| Compound | Symmetry | System | Theory | Remark | Result | lab value |
|---|---|---|---|---|---|---|
| orthorhombic PdSi | - | -1% (001) biaxial strain | DFT-HSE06 | - | mean atomic volume 14 A^3/atom | unstrained PdSi (Pnma): volume 14.65 Å³/atom (diffraction) |
| Mg4BiAsN6 | Cm | - | AM05 | - | calculated bandgap 1.3 eV | - |
| NaAlS2 | C2/c | fixed InAlS2 cell | DD-RSH-CAM | - | calculated lowest direct bandgap 5.134 eV | - |
| Mg3CuAg2 | P4/mmm | - | DFT-HSE06 | - | B_0 64 GPa | - |
| CoNiHg2 | P4/mmm | - | DFT-PBEsol | not the ground state; doubtful: it relaxed to a cell whose proportions differ from the given one's by over 8%; without LO-TO splitting | highest optical phonon frequency at Γ 193 cm^-1 | - |
| Al5N2As3 | R3m | - | r²SCAN+SOC | - | mean atomic volume 17 A^3/atom | - |
| MoSi2C3 | Imm2 | - | DFT-r2SCAN | - | mean density of states in a window of roughly ±0.2 eV centred on E_F 0.350 states/eV per atom | - |
| HfVCS | P-6m2 | - | r²SCAN+SOC | - | formation energy -1.2 eV atom⁻¹ | - |
| CaZrSb | P4/nmm | - | LAK | doubtful: it includes the strain energy of another functional's geometry | formation energy -0.8 eV atom⁻¹ | - |
| In3P2As | P-3m1 | +1% strain along [0001], no Poisson relaxation | DFT-r2SCAN | - | phonon-limited basal-plane resistivity at 300 K 51.44 micro-ohm cm; ρ_ph(300 K) along c 55.83 micro-ohm cm; λ 1.254; conduction-electron mean free path at 300 K 2.513 nm | - |
| MnCoNi4 | Pmm2 | at 10 gigapascals | DFT-r2SCAN | - | mean density of states in a window of roughly ±0.2 eV centred on E_F 0.832 states/eV per atom; spin polarization near E_F -64.68 %; largest single-site spin moment (m_max) 3.534 Bohr magnetons | - |
| MgNi2Al | P4/mmm | - | DFT-HSE06 | doubtful: it includes the strain energy of another functional's geometry | formation energy -0.5 eV atom⁻¹ | - |